First-principles data

Compound & Space group & System & Functional & Remark & Result & measured \\
\hline
Ba$_4$CaTe$_5$ & R-3m & - & HSE06 hybrid DFT & doubtful: it includes the strain energy of another functional's geometry & ΔH$_f$ -1.99 eV/atom & - \\
Ta$_3$P$_5$ & Cmcm & -1.5% biaxial strain parallel to (010) & HSE06 hybrid DFT & - & average volume per atom 18.1 Å^3/atom & - \\
Cd$_6$STe$_5$ & C222 & - & r2SCAN meta-GGA & - & reciprocal of the direction-averaged inverse hole effective mass 0.225 m₀ & - \\
YGa$_4$BN$_6$ & P3m1 & - & DFT (PBEsol) & - & CBM effective mass 0.22 m₀ & - \\
Ga3BN2P2 & P-4m2 & - & HSEsol & - & computed minimum direct band gap 1.016 eV & - \\
HfPtAu$_2$ & P4/mmm & - & DFT-LDA & - & average volume per atom 17.0 Å^3/atom & - \\
Ag$_2$ScSn & P4/mmm & - & DFT-LDA & - & ΔH$_f$ -0.34 eV/atom & - \\
Rb2CaThSe4 & P2/m & - & r2SCAN+rVV10 & - & ΔH$_f$ -1.95 eV/atom & - \\
TiV$_3$CN$_3$ & Pm-3m & - & SevenNet-l3i5 (machine-learned potential) & - & wavenumber of the lowest-lying optical phonon at the Brillouin zone centre (negative if imaginary) -125.3 cm-1 & - \\
cadmium oxide & Fm-3m & - & DFT-LDA & without LO-TO splitting & highest phonon wavenumber at q = 0 (without LO–TO splitting) 289 cm-1 & highest zone-centre phonon = 262 cm⁻¹ (rocksalt, infrared measurements) \\
CsY2TlTe4 & P-6m2 & - & DFT-LDA & - & CBM effective mass 0.55 m₀ & - \\
Ti$_3$IrAgIn$_3$ & P-6 & - & HSE06 hybrid DFT & doubtful: the average over energy may be far from the value at the Fermi level itself, and can even change the other way & D(E) averaged from about 0.2 eV below to about 0.2 eV above E$_F$ 0.411 states/eV per atom & - \\